rock-salt CaO (space group Fm-3m), -3.6% biaxial strain in the (110) plane, other dimensions held | HSE06 | average nearest-neighbor distance: 2.313 Å | shortest center-to-vertex distance in the O coordination polyhedron: 2.313 Å | longest O–X distance (X = first-shell neighbor): 2.356 Å
C<sub>8</sub>H<sub>6</sub>Se<sub>2</sub> (space group P2<sub>1</sub>/c) | HSE06+D3 | calculated minimum vertical band gap: 3.351 eV | hole effective mass m<sub>h</sub>* harmonically averaged over directions: 2.813 mₑ
Mo3ReSe4Te4 (space group Pm, monoclinic), uniaxial strain ε = -0.5% along [010] | rev-vdW-DF2 | mean atomic volume: 22.7 Å3/atom
barium iron niobate (Ba<sub>2</sub>FeNbO<sub>6</sub>) (space group P4/mmm), starting from the monoclinic Cm structure | LAK | calculated band gap: 0.00 eV
Co<sub>2</sub>Sn (space group P6<sub>3</sub>/mmc) | LAK | net magnetization: 1.00 μB/atom; vs measured: saturation moment per atom = 0.2667 μB (polycrystal, 10 K, magnetometry)
anatase (titanium dioxide), -1.5% uniaxial strain parallel to [100] | GFN1-xTB (tight binding) | energy difference ΔE with respect to the unstrained lattice: 0.720 meV/atom | stress along the uniaxial loading direction (positive for tension): -1.487 GPa
ordered NbCoSi<sub>0.5</sub>Ge<sub>0.5</sub> (space group P-4m2), -2.4% uniaxial strain parallel to [001] | MS-PBEl | mean atomic volume: 14.7 Å3/atom
TiAl2 (space group I41/amd), +0.75% biaxial strain in the (001) plane | EAM (force field) | mean atomic volume: 16.7 Å3/atom; vs measured: unstrained TiAl2 (Cmmm): volume = 16.09 Å³/atom (diffraction)
Au8In3Sn (space group R3m) | optPBE-vdW | E<sub>f</sub>: -0.05 eV per atom
Sr2MoCdO6 (space group No. 225) | SevenNet-l3i5 (machine-learned potential) | wavenumber of the lowest-lying optical phonon at the Brillouin zone centre (negative if imaginary): -186.8 1/cm
MnNi2Ga3 (space group P4/mmm) | PBEsol (remark: not the ground state) | mean density of states in a window of roughly ±0.4 eV centred on E<sub>F</sub>: 0.466 states/eV per atom | G<sub>H</sub>: 65.11 GPa | VRH Young's modulus: 172.8 GPa | elastic stiffness constant C<sub>11</sub>: 255.9 GPa | elastic stiffness constant C<sub>12</sub>: 102.7 GPa | elastic stiffness constant C<sub>13</sub>: 149.6 GPa
TaRh2 (space group Immm) | LAK | mean density of states in a window of roughly ±0.2 eV centred on E<sub>F</sub>: 0.905 states/eV per atom | average Fermi velocity: 3.413 10⁵ m/s
ordered Ga<sub>0.25</sub>Sc<sub>0.25</sub>Al<sub>0.5</sub>N (space group I-4m2) | optB86b-vdW | calculated minimum vertical band gap: 1.973 eV
MgHgZnTe<sub>3</sub> (space group Imm2) | SevenNet-l3i5+D3(BJ) (machine-learned potential) | bulk modulus B<sub>0</sub>: 42 GPa
MgMnSe<sub>2</sub> (space group P-4m2), under biaxial strain of +2% in the (001) plane | TASK | net magnetization: 1.25 μB/atom
LiInGeSe<sub>4</sub> (space group I-4) | HSE06 | E<sub>f</sub>: -0.71 eV per atom
PbCdSeTe (space group P3m1) | WC | conduction-band effective mass: 0.35 mₑ
MnPt10 (space group C2/m) | PBEsol | mean atomic volume: 14.8 Å3/atom
Al<sub>5</sub>N<sub>3</sub>P<sub>2</sub> (space group I4/mmm) | PBEsol | mean density of states in a window of roughly ±0.2 eV centred on E<sub>F</sub>: 0.158 states/eV per atom
SrAuP (space group P6<sub>3</sub>/mmc) | TPSS | calculated band gap: 0.00 eV
Fe<sub>3</sub>Pt<sub>2</sub>Pd (space group P4/mmm), ferromagnetic alignment | LDA | mean atomic volume: 13.0 Å3/atom
CuFeAg2As2O8 (space group P-4) | PBEsol+SOC | net magnetization: 0.31 μB/atom
HfTa<sub>2</sub>Ir<sub>3</sub>Zn<sub>6</sub> (space group Cmm2) | PET-OMat-S (machine-learned potential) | mean atomic volume: 15.7 Å3/atom
XeC2O4F2 (space group C2/m), at 1 GPa | HSE06+D3(BJ) (remark: without LO-TO splitting) | maximum zone-center phonon frequency (no LO-TO splitting): 2419 1/cm